| Formula | Symmetry | Case | Method | Remark | Result | experiment |
|---|---|---|---|---|---|---|
| trigonal HfTiVN3 | P3m1 | - | LDA | - | N(E) within ~0.4 eV of E_F 0.525 states/eV per atom | - |
| rhombohedral Si5Ge3Sn2 | R3m | - | optB88-vdW | - | N(E) within ~0.4 eV of E_F 0.050 states/eV per atom | - |
| tetragonal TiZrN2 | P4/mmm | neutral missing N atom (VN) (next to 2 Ti and 4 Zr), 32-atom simulation cell | LDA | - | N(E) within ~0.4 eV of E_F 0.441 states/eV per atom | - |
| monoclinic AgAuNi4Sn4 | Pm | As substituting for Sn (AsSn) (site 2 of 4), 12.5% As substitution | PW91 | - | N(E) within ~0.4 eV of E_F 0.377 states/eV per atom | - |
| tetragonal TiCrN2 | P4/mmm | neutral missing N atom (VN) (next to 2 Cr and 4 Ti), 32-atom simulation cell | rSCAN | - | N(E) within ~0.4 eV of E_F 0.302 states/eV per atom; degree of spin polarisation around E_F -13.47 %; net spin magnetisation per cell 21.23 μB; maximum site-projected spin moment 2.840 μB | - |
| tetragonal MgGePb2N4 | I-4 | Ag substituting for Ge (AgGe), 1 of 4 replaced | PBE+D3 | - | N(E) within ~0.4 eV of E_F 0.273 states/eV per atom | - |
| C15 ZrFe2 | Fd-3m | - | PBE | - | N(E) within ~0.4 eV of E_F 0.927 states/eV per atom; degree of spin polarisation around E_F -14.38 %; maximum site-projected spin moment 1.773 μB | ordered moment = 2.11 μB (single crystal, for Fe, 4.2 K, polarized and unpolarized neutron diffraction) |
| tetragonal MoGeSi | I4mm | - | PBE | - | N(E) within ~0.4 eV of E_F 0.177 states/eV per atom | - |
| TiMoAl10 | P312 | neutral Al vacancy (site 3 of 5), 36-atom cell | SCAN | doubtful | N(E) within ~0.4 eV of E_F 0.563 states/eV per atom | - |
| In2PSb | P3m1 | S substituting for Sb, 25% S | PBE | doubtful | N(E) within ~0.4 eV of E_F 0.200 states/eV per atom | - |
| rhombohedral AgInTe2 | R-3m | - | LDA | - | N(E) within ~0.4 eV of E_F 0.481 states/eV per atom | - |
| tetragonal RhCoAl2 | P4/mmm | - | r2SCAN | - | N(E) within ~0.4 eV of E_F 0.257 states/eV per atom; degree of spin polarisation around E_F 39.61 %; maximum site-projected spin moment 0.577 μB | - |